Calculated properties

## Si2GeO6 in C2, +1.5% biaxial strain in the (001) plane
DFT-PBE results
lattice constant a: 8.935 Å
lattice constant b: 5.073 Å
lattice constant c: 5.540 Å
density: 2.973 g/cm³
mean distance to the nearest neighbour: 1.646 Å
shortest distance from Si to its first shell of neighbours: 1.629 Å

## AgBiO2 in P4mm
DFT (LDA) results
lowest optical phonon at the zone centre (negative if imaginary): 99.41 cm⁻¹

## Hf2TiSnS8, two-dimensional (2D) nanosheet, +0.5% uniaxial strain in its plane, at right angles to a shortest lattice vector
DFT-PBEsol results
energy relative to the unstrained cell: 0.167 meV/atom
uniaxial stress, positive in tension: 0.345 N/m

## VNiCu in Imm2, +3% uniaxial strain along [001], other dimensions held
DFT-r2SCAN results
computed band gap: 0.00 eV

## Ba2Sn in Pnma
PET-OMAD-S (machine-learned potential) results
formation energy: -0.64 eV/atom

## tetragonal WSi2 in I4/mmm, -1% biaxial strain in the (001) plane
DFT-PBEsol results
lattice constant a: 3.172 Å
lattice constant c: 7.851 Å
density: 10.09 g/cm³
mean distance to the nearest neighbour: 2.594 Å
shortest distance from W to its first shell of neighbours: 2.594 Å
longest distance from W to its first shell of neighbours: 2.623 Å
experiment: unstrained WSi2 (tetragonal, I4/mmm): a = 3.212, c = 7.88 Å, density 9.87 g/cm³ (theoretical density)

## B2 MgSc in Pm-3m, +1.6% uniaxial strain along [110]
DFT-PBEsol results
density of states within about 0.2 eV of the Fermi level: 1.239 states/eV per atom
mean Fermi velocity: 3.110 10⁵ m/s
energy relative to the unstrained cell: 1.166 meV/atom
uniaxial stress, positive in tension: 1.175 GPa

## Ru3Pb2Se2 in R-3m
r2SCAN+rVV10 results
magnetic moment: 0.28 μB/atom

## GeSi5 in Imm2, +2.4% shear strain between [100] and [001]
GFN1-xTB (tight binding) results
electron effective mass: 0.34 m_e

## NaCl-type holmium monophosphide
DFT-PBEsol results
remark: not the ground state
density of states within about 0.2 eV of the Fermi level: 8.278 states/eV per atom
mean Fermi velocity: 0.297 10⁵ m/s
spin polarisation near the Fermi level: -97.28 %
largest spin moment on one atom: 3.721 μB
experiment: ordered moment 8.8 μB (NaCl type, for Ho, low temperature, neutron diffraction)

## ordered Mg0.75Cd0.25O in Pm-3m
HSE06@PBE results
computed band gap: 2.68 eV

## Pu2C3-type diyttrium tricarbide, -1.5% uniaxial strain along [111]
DFT-PBEsol results
density of states within about 0.4 eV of the Fermi level: 0.346 states/eV per atom
energy relative to the unstrained cell: 0.779 meV/atom
uniaxial stress, positive in tension: -1.788 GPa

## sodium iridate in C2/m
DFT (LDA) results
volume: 10.8 Å³/atom

## HfTiNbRuN4 in P2/m
DFT-PBEsol results
volume: 10.3 Å³/atom

## VWN2 in Imm2, +2.4% uniaxial strain along [001]
r2SCAN+rVV10 results
density of states within about 0.2 eV of the Fermi level: 0.532 states/eV per atom
mean Fermi velocity: 3.768 10⁵ m/s

## rock-salt indium(III) phosphide in Fm-3m
DFT-PBE results
density of states within about 0.2 eV of the Fermi level: 0.523 states/eV per atom
mean Fermi velocity: 7.278 10⁵ m/s

## ordered Sn0.25Si0.75O2 in R3m
HSE06@PBE results
computed band gap: 5.12 eV

## InAgO in P4/mmm
DFT-PBEsol results
remark: without LO-TO splitting
highest zone-center phonon: 357 cm-1

## HfTi3O8 in Immm, +2.25% biaxial strain in the (001) plane
AM05 results
computed smallest direct gap: 2.006 eV

## MoReS4 in P-6m2
rev-vdW-DF2 results
density: 6.321 g/cm³
mean distance to the nearest neighbour: 2.408 Å
lattice constant a: 3.192 Å
lattice constant c: 12.22 Å
mean distance from the S site to its 3 nearest neighbours: 2.408 Å

## HFeSe2 in P-1
DFT-PBEsol results
density of states within about 0.4 eV of the Fermi level: 0.712 states/eV per atom
largest spin moment on one atom: 0.591 μB

## YGe2SbTe5 in P3m1
DFT (LDA) results
hole mass (harmonic mean over directions): 0.158 m_e

## Ge3TiO8 in Cmmm
RPBE results
remark: doubtful: the gap is so narrow that the bands may be inverted
hole mass (harmonic mean over directions): 1.306 m_e

## ZrSnSSe3, two-dimensional (2D) nanosheet, +3.6% uniaxial strain along a shortest lattice vector
HSE03 results
ionization potential: 6.43 eV

## ordered InP0.2As0.4Sb0.4 in R3m, at 2 GPa
DFT-PBE results
volume: 30.3 Å³/atom

## ordered Mg0.5Zn0.5O in Pmn21, -2.4% uniaxial strain along [001]
PW91 results
computed band gap: 1.72 eV
experiment: Mg0.5Zn0.5O (alloy): band gap 4.5 eV (film)

## Gd2AuSb4 in P-4m2
DFT-PBEsol results
formation energy: -0.77 eV/atom

## ordered FeW0.5Mo0.5O4 in P2
DFT-PBE results
magnetic moment: 0.67 μB/atom

## In2Ga3As5 in C2
r2SCAN+SOC results
remark: without LO-TO splitting
highest zone-center phonon: 257 cm-1
experiment: In0.4Ga0.6As (alloy, F-43m): highest zone-centre phonon 260 cm⁻¹ (far-infrared reflectivity)

## ScAlO3 in Cc
r2SCAN+rVV10 results
remark: doubtful: it includes the strain energy of another functional's geometry
formation energy: -3.50 eV/atom

## InScGaAlO6 in R3
rSCAN results
electron effective mass: 0.36 m_e

## ordered Zn0.5Cd0.5Ge0.5Si0.5O3 in R3, +1% uniaxial strain along [0001]
DFT-PBEsol results
remark: doubtful
hole mass (harmonic mean over directions): 2.208 m_e